Simulation summary

WC gives cubic Pb2BiTaO6 in Fm-3m a calculated Eg^dir of 0.933 eV. HSE06@PBE gives YInAlGaO6 in R3 (+1% biaxial strain in the (0001) plane) a calculated Eg^dir of 4.340 eV. r2SCAN predicts that SnPbSSe in R3m (remark: doubtful: the gap is so narrow that the bands may be crossed or inverted) has a calculated Eg^dir of 0.133 eV. PBE gives a freestanding sheet of HfS2 a calculated Eg^dir of 2.089 eV. HSE06@PBE gives Cs3KAg2Sb2 in Pm (-1.5% biaxial strain in the (001) plane) a calculated Eg^dir of 1.641 eV. PBEsol predicts that orthorhombic In3Ga2AlAs6 in C222 (remark: doubtful: the gap is so narrow that the bands may be crossed or inverted) has a calculated Eg^dir of 0.106 eV. rSCAN predicts that tetragonal LaYScAlO6 in I-4 (cell parameters taken from LaBiScAlO6) has a calculated Eg^dir of 3.973 eV. In the lab, MgGeN2 (Pna21) shows a band gap of 4.28 eV (film, optical transmittance). PBEsol gives MgGeN2 in R-3m (-1% biaxial strain in the (0001) plane) a calculated Eg^dir of 2.933 eV. WC gives triclinic Ba4Hf3ZrS12 in P-1 (uniaxial ε_[001] = -3%, ε⊥ = 0) a calculated Eg^dir of 1.043 eV. HSE06@PBE predicts that calcite-type MgCO3 ([11-20] axis strained uniaxially by +3.6%) has a calculated Eg^dir of 7.602 eV. LDA gives ScAlO3 in C2/m (+1.5% biaxial strain in the (001) plane) a calculated Eg^dir of 4.018 eV. As measured, Na3Sb (P63/mmc) has a band gap of 1.1 eV (α). PBE predicts that Na3As-type Na3Sb has a calculated Eg^dir of 0.393 eV.